Computed values

According to LDA, ScRhPtSn intermetallic (space group I-4m2) (under biaxial strain of +4.5% in the (110) plane) has a density of states within about 0.2 eV of the Fermi energy of 0.570 states/eV per atom and an average vF of 2.615 10⁵ m/s.
According to HSE12, C6H4S4 (space group P-1) (under an applied pressure of 1 GPa) (remark: doubtful) has an electron band mass of 2.12 mₑ.
At the MS1 level, K2NaLaF6 (potassium sodium lanthanum fluoride) (space group P4/mbm) shows an electron band mass of 0.65 mₑ.
According to DD-PBE0, zinc telluride (under +1.12% shear between [110] and [001]) has a calculated Eg (direct) of 1.788 eV. As measured, unstrained ZnTe (sphalerite, F-43m) has a band gap of 2.2 eV.
At the GGA-PBEsol level, MoRuCoAl intermetallic (space group Pmmm) (in the unit cell of TaRuCoAl) shows a density of states within about 0.2 eV of the Fermi energy of 0.603 states/eV per atom, an average vF of 3.824 10⁵ m/s, an electron spin polarization in an energy window around EF of 43.12 %, a largest local magnetic moment (spin contribution) of 1.237 Bohr magnetons, a magnetocrystalline anisotropy energy (positive for an easy axis) of 0.090 meV atom⁻¹ and a magneto-crystalline anisotropy energy (MAE) per volume (positive values favour an easy axis) of 1.052 MJ/m³.
According to r²SCAN, Cr2O (chromium oxide) (space group Pbcn) has a bulk elastic modulus of 273 GPa.
According to HSE, KCuIn2Se4 (potassium copper indium selenide) (space group I-42m) has a calculated Eg (direct) of 0.785 eV.
At the r²SCAN level, Cs2CdTe2 (cesium cadmium telluride) (space group Ibam) shows a mean atomic volume of 47 Å^3/atom.
At the GGA-PBEsol level, lutetium pyrosilicate (space group Fd-3m) shows a bulk elastic modulus of 241 GPa.
At the GGA-PBEsol level, AuIn3Sb2Te2 (space group P-4m2) shows a mean atomic volume of 34 Å^3/atom.
At the PBEsol+SOC level, Ni3Co intermetallic (space group P63/mmc) (under biaxial strain of +2.4% in the (0001) plane) shows a calculated VBM–CBM gap of 0.0 eV.
According to r²SCAN, P2-sodium cobalt oxide (under +4.5% shear between [1-100] and [0001]) has a ΔE vs. the undeformed cell of 4.191 meV atom⁻¹ and a τ of 2.994 GPa.
According to HSE06+D3(BJ), C18H12ClN3O3 (space group P-1) (under an applied pressure of 2 GPa) (remark: doubtful: the cell isn't fully relaxed) has a lowest optical phonon frequency at Γ (imaginary shown as negative) of 25.42 1/cm.
According to GGA-PBEsol, Co3Ag2Cu2 intermetallic (space group Cm) (under an applied pressure of 15 GPa) has a density of states within about 0.2 eV of the Fermi energy of 0.857 states/eV per atom, an electron spin polarization in an energy window around EF of -63.13 % and a largest local magnetic moment (spin contribution) of 1.534 Bohr magnetons.
At the PET-OMat-S (machine-learned potential) level, ZrCu4Mg intermetallic (space group F-43m) shows a Hill shear modulus of 48.75 GPa, an E_VRH of 127.0 GPa, an elastic constant C11 of 154.9 GPa, an elastic constant C12 of 83.34 GPa, an elastic constant C44 of 59.98 GPa and a Poisson's ratio (Voigt–Reuss–Hill average) of 0.302.
According to r²SCAN, Sc2InS (scandium indium sulfide) (space group R-3m) has a bulk elastic modulus of 81 GPa.
According to r²SCAN, ZnSnCl6 (zinc tin chloride) (space group R-3) (under biaxial strain of -1.5% in the (0001) plane) has a mean atomic volume of 23 Å^3/atom.
At the PBEsol+SOC level, orthorhombic copper germanate (under +4.5% shear between [001] and [100]) shows a density of states within about 0.2 eV of the Fermi energy of 0.220 states/eV per atom, a largest local magnetic moment (spin contribution) of 0.604 Bohr magnetons and a largest absolute orbital contribution to an atom's magnetic moment of 0.040 Bohr magnetons.
At the HSE level, SnSi3O8 (space group C2) shows a calculated Eg (direct) of 5.712 eV.
At the GGA-PBEsol level, Cu2FeSiS4 (space group Pmn21) (spin-parallel state) shows a unit-cell parameter a of 7.281 Å, a b-axis lattice constant of 6.287 Å, a lattice constant c of 6.046 Å, a D_calc of 4.071 g/cc and a mean NN distance of 2.192 Å. When Cu2FeSiS4 (Pmn21) is measured, a = 7.416, b = 6.412, c = 6.14 Å (single crystal, 295 K, single-crystal X-ray diffraction, on the paper's own axes). When Cu2FeSiS4 (orthorhombic, Pmn21) is measured, the density is 3.85 g/cm³ (calculated from X-ray cell).
According to r²SCAN+D4, C2H8N4O3 (space group P21/c) (under an applied pressure of 1.5 GPa) has a directionally averaged hole effective mass (harmonic mean) of 3.297 mₑ.
According to HSE, Al3W3Mo2 intermetallic (space group Cmm2) has a ΔEf of 0.0 eV/atom.
According to HSE, Ti2AlCN2 (space group I4mm) (at 8 GPa) has a mean atomic volume of 9 Å^3/atom.
At the r²SCAN level, Ru3Pd3Al5Ga intermetallic (space group Cmm2) shows a ΔEf of -0.8 eV/atom.